{"formula": "h-ScN", "sg": "P63/mmc", "measured": "ScN (Fm-3m): bulk modulus 221 GPa (powder, synchrotron XRD in a diamond anvil cell to 53.9 GPa)", "xc": "PET-MAD-S 1.6+D3(BJ) (machine-learned potential)", "compression modulus [GPa]": 160}
{"formula": "Cs2FBr", "sg": "P4/mbm", "xc": "SevenNet-0 (machine-learned potential)", "compression modulus [GPa]": 14}
{"formula": "AsSbSeTe2", "sg": "Imm2", "xc": "MACE-MPA-0 (machine-learned potential)", "E_form [eV/atom]": 0.01}
{"formula": "HfMo2Cr", "sg": "P2/m", "xc": "DFT-LDA", "near-Fermi-level density of states (DOS, window half-width ≈ 0.2 eV) [states/eV per atom]": 0.804, "Fermi-surface average of v_F [10⁵ m/s]": 4.636}
{"formula": "Ni₂Pd", "sg": "I4/mmm", "xc": "DFT (PBEsol)", "net magnetization [Bohr magnetons per atom]": 0.55}
{"formula": "Ni₄PtFe₃", "sg": "R3̄m", "case": "biaxial ε_∥ = +1.5%, (0001) plane", "xc": "DFT (PBEsol)", "strain component in the direction normal to (0001) [%]": -0.836}
{"formula": "ZrCaGe₂Si₂", "sg": "Imm2", "case": "in the BaZrGe₂Si₂ lattice", "xc": "DFT (PBE)", "remark": "doubtful", "near-Fermi-level density of states (DOS, window half-width ≈ 0.2 eV) [states/eV per atom]": 0.478}
{"formula": "ReMo₃S₆Se₂", "sg": "Cm", "case": "under biaxial strain of -2.25% in the (100) plane, other dimensions fixed", "xc": "PBE+D3(BJ)", "near-Fermi-level density of states (DOS, window half-width ≈ 0.4 eV) [states/eV per atom]": 0.219, "E_strain [meV atom⁻¹]": 13.83, "mean in-plane normal stress in the tension-positive convention [GPa]": -5.693}
{"formula": "Al₂InAs₃", "sg": "P3m1", "xc": "r2SCAN meta-GGA", "V/N [Å3/atom]": 24.6}
{"formula": "3C-silicon carbide", "sg": "F4̄3m", "case": "biaxial ε_∥ = +1.5%, (001) plane", "measured": "unstrained SiC (F-43m): volume 10.35 Å³/atom (diffraction)", "xc": "EDIP (force field)", "V/N [Å3/atom]": 10.6}
{"formula": "Ta3WC4", "sg": "P2/m", "xc": "MACE-MPA-0 (machine-learned potential)", "energy difference ΔE with respect to the C2/m arrangement having 46% dissimilar-atom pairs [meV atom⁻¹]": 13.02}
{"formula": "Sn₁₁GaNi₁₂Zr₂", "sg": "P6̄m2", "xc": "DFT (PBE)", "V/N [Å3/atom]": 16.3}